{"formula": "hexagonal Zn4AuZr", "sg": "P6/mmm, no. 191", "xc": "r²SCAN", "remark": "without LO-TO splitting", "maximum zone-center phonon frequency (no LO-TO splitting) [cm-1]": 223}
{"formula": "rhombohedral InZnPtBa", "sg": "R3m, no. 160", "xc": "r²SCAN", "bulk resistivity at room temperature [μΩ·cm]": 24.0}
{"formula": "monoclinic Y2H2SOSe2", "sg": "Pm, no. 6", "xc": "MACE-MPA-0 (machine-learned potential)", "maximum zone-centre phonon frequency ω_max of the modelled cell [cm-1]": 3591}
{"formula": "monoclinic ordered Ga0.5Al0.5Sb", "sg": "P21/m, no. 11", "xc": "GGA-PBEsol", "bulk modulus B0 [GPa]": 50}
{"formula": "La2AuSi3", "sg": "P-6m2", "xc": "MS1", "volume [Å³/atom]": 22.3}
{"formula": "rhombohedral GeP", "sg": "R3m, no. 160", "experimental value": "GeP (C2/m): formation enthalpy -24.3 kJ/mol (give or take 0.016, relative to white phosphorus, at 298 K, from the dissociation pressure)", "xc": "r2SCAN-L", "remark": "doubtful: it includes the strain energy of another functional's geometry", "enthalpy of formation [eV per atom]": -0.01}
{"formula": "trigonal CdZn5Se6", "sg": "P31m, no. 157", "xc": "GGA-PBEsol", "volume [Å³/atom]": 23.2}
{"formula": "orthorhombic Au2CaSi2", "sg": "Fmmm, no. 69", "experimental value": "Au2CaSi2 (I4/mmm): volume 18.70 Å³/atom (diffraction)", "xc": "TM", "volume [Å³/atom]": 18.4}
{"formula": "wurtzite GaAs", "xc": "GGA-PBEsol", "maximum zone-centre phonon frequency ω_max of the modelled cell [cm-1]": 263.9}
{"formula": "RbAlS2", "sg": "Ama2", "xc": "GGA-PBEsol", "remark": "doubtful", "hole effective mass (harmonic mean over directions) [m0]": 2.247}
{"formula": "Cu2AgZn", "sg": "P4mm", "xc": "AM05", "volume [Å³/atom]": 13.2}
{"formula": "rhombohedral Zr3SeS5", "sg": "R3, no. 146", "case": "(0001) plane strained biaxially by +0.5%", "xc": "r2SCAN+D3(BJ)", "total energy per atom referenced to zero strain [meV per atom]": 0.584, "mean in-plane stress σ∥ (positive = tensile) [GPa]": 0.794}